DFT results

Ca2Cu2SiGe [P-6m2, hexagonal]; vdW-DF-cx (remark: doubtful: it relaxed to a cell whose proportions differ from the given one's by over 8%); average volume per atom: 20 Å3/atom
AlScZr2 [Pmm2, orthorhombic]; DFT (PBEsol); calculated electronic band gap: 0.0 eV
Mg2NbPd3 [P4/mmm, tetragonal], ε_biax = +1% in the (100) plane; MACE-MPA-0 (machine-learned potential); average volume per atom: 16 Å3/atom
Ta3ZrC4 [Pmmm]; r2SCAN meta-GGA; crystallographic density Dx: 12.29 g/cm^3; average nearest-neighbour interatomic distance: 2.238 Å; unit-cell parameter a: 3.189 Å; lattice constant b: 4.521 Å; c-axis lattice parameter: 6.394 Å; ⟨d⟩ from the Zr site to its 6 NNs: 2.286 Å
Mo2SeTe3 [Pm, monoclinic]; DFT-LDA; average volume per atom: 23 Å3/atom
InAl5P6 [P3m1]; LAK (remark: doubtful: it includes the strain energy of another functional's geometry); ΔEf: -0.7 eV atom⁻¹
Al2GeSe [I-42d]; SevenNet-0 (machine-learned potential); average volume per atom: 24 Å3/atom
Ag2WS4 [I-42m, tetragonal]; DD-RSH-CAM; calculated electronic band gap: 2.6 eV
Sn3PbTe4 [Pm-3m]; HSE06 hybrid DFT; average volume per atom: 33 Å3/atom
RbCdYBr5Cl [P1, triclinic], under uniaxial strain of +2% in the [001] direction; HSE06 hybrid DFT; calculated electronic band gap: 4.7 eV
Ta2Au3 [P4/nmm, tetragonal]; BEEF-vdW; DOS within ~0.2 eV of EF: 0.704 states/eV per atom
rutile SnO2 [P42/mnm, tetragonal], ε_biax = -3.6% in the (100) plane; r2SCAN meta-GGA; average volume per atom: 12 Å3/atom [observed: unstrained SnO2 (P42/mnm): volume = 11.92 Å³/atom (diffraction)]